Simulation summary

double perovskite Cl6Cs2FeNa in Fm-3m | r2SCAN | lattice parameter a 10.363 angstrom [experiment: a = 10.333 Å (X-ray powder diffraction)]
O6Os2Rb beta-pyrochlore | rev-vdW-DF2 | longitudinal elastic wave velocity 5.89 km/s | transverse sound speed c_T 3.43 km/s | Debye temperature (Θ_D) 462 K [experiment: Debye temperature = 186 K (β-pyrochlore)]
hausmannite (Mn3O4) | LDA | bulk modulus B 227 GPa [experiment: bulk modulus = 134 GPa (tetragonal spinel, powder, high-pressure XRD)]
2H-Se2W in P63/mmc, on the r2SCAN+rVV10 structure | HSE06 | calculated smallest valence-to-conduction band separation at the same k-point 1.94 eV [experiment: smallest direct gap = 1.62 eV (300 K, piezoreflectance)]